Calculated properties

chalcopyrite CuInS2 [I-42d]
functional: r2SCAN+rVV10
energy of formation: -0.6 eV/atom
observed: formation enthalpy = -221.7 kJ/mol, or -0.5744 eV/atom

arsenic(III) sulfide [No. 62]
functional: phonons at Γ and the response to a field (r2SCAN+rVV10)
polar phonon's effective energy: 24 meV

Ag2CdSiS4 [Pmn21]
functional: r2SCAN+rVV10
density: 4.60 g/cm³
energy above competing phases: -8 meV/atom
cohesive energy: 3.65 eV/atom

GaAlSb2 [R3m]
functional: G0W0 with spin-orbit coupling
computed band gap: 0.9 eV

PbNb8O14 (lead niobium oxide) [No. 55]
functional: hybrid DFT (HSE06)
computed least direct gap: 0.85 eV

F3GeLi [No. 160]
functional: r2SCAN+rVV10
density: 3.51 g/cm³
energy above competing phases: 89 meV/atom
cohesive energy: 4.29 eV/atom

perovskite cadmium titanate [No. 62]
functional: hybrid DFT (HSE06)
energy of formation: -2.3 eV/atom
observed: CdTiO3 (phase not stated): formation enthalpy = -1231 kJ/mol (298 K)

intermetallic Mn8Rh [No. 139]
functional: DFT (r2SCAN)
volume: 15 Å³/atom

La2CdGe3 (lanthanum cadmium germanide) [No. 62]
functional: DFT (PBEsol)
energy of formation: -0.7 eV/atom

zinc telluride
functional: derived from AMSET without the carriers' screening of phonons (r2SCAN's bands fitted to HSE06's, with spin-orbit coupling), and from the phonons' Boltzmann equation (r2SCAN+rVV10)
peak figure of merit with holes at 900 K for the lattice scaled from 300 K: 0.311

Mg2NiWO6 (magnesium nickel tungsten oxide) [No. 146]
functional: r2SCAN+U+rVV10
computed band gap: 3.2 eV

Mg3CdSe4 (magnesium cadmium selenide) [No. 215]
functional: r2SCAN's bands fitted to HSE06's (with spin-orbit coupling)
band gap of the bands used, in HSE06 with spin-orbit coupling: 2.90 eV

LaNiSi2 (lanthanum nickel silicide) [No. 63], (001) surface, non-spin-polarized
functional: DFT (PBEsol)
surface energy: 1.5 J/m2

EuGd2S4 [I-42d]
functional: DFT (r2SCAN)
remark: the magnetic order is undecided
net moment: 1.0 μB/atom

Ag2S3Te [No. 9]
functional: strained cells' levels (r2SCAN, without spin-orbit coupling)
electrons' deformation potential: 1.4 eV

AgBe2GaTe4 (silver beryllium gallium telluride) [No. 121]
functional: HSE06+D3
volume: 25 Å³/atom

chalcopyrite zinc silicon arsenide
functional: r2SCAN+rVV10, at 0 K, by one route
spontaneous polarisation: 0 μC/cm²

intermetallic NiRu3 [No. 194]
functional: DFT (r2SCAN)
root-mean-square Fermi velocity: 3.59 10⁵ m/s
plasma frequency along a: 5.22 eV
plasma frequency along b: 5.22 eV
plasma frequency along c: 5.39 eV

Mg2InAsN4 [Pmn21]
functional: DD-r2SCANH with spin-orbit coupling
computed band gap: 3.6 eV

intermetallic Pd2NbAl [No. 123]
functional: G0W0 from r2SCAN
lifetime of electrons at 2 eV by G0W0: 4.5 fs
inelastic mean free path of electrons at 2 eV by G0W0: 2.33 nm
inelastic mean free path of electrons at 5 eV by G0W0: 1.2 nm
lifetime of holes at 2 eV by G0W0: 5.5 fs
inelastic mean free path of holes at 2 eV by G0W0: 3.0 nm

monoclinic scandium oxyfluoride [No. 14]
functional: TASK
computed excess of the least direct gap over the band gap in TASK: 0.10 eV

NaCd2 [P6/mmm]
functional: DFT (PBEsol)
density: 5.96 g/cm³
energy above competing phases: 25 meV/atom
states at Fermi level: 0.36 per eV per atom

intermetallic BaCuGa [No. 198]
functional: DFT (r2SCAN)
product of λ and the phonons' mean square energy in r2SCAN, with any correction for spin-orbit coupling: 27 meV²
logarithmic mean energy of the phonons that couple: 10.2 meV

intermetallic Tb2Fe3Al [No. 4], double counting: fixed, bands: r2scan, kelvin: 600
functional: r2SCAN+DMFT at 600 K with a fixed double counting
resistivity's change with a tenth of the assumed scattering rate: 9 %
paramagnet's electronic thermal conductivity at 600 K by DMFT: 9.0 W/(m K)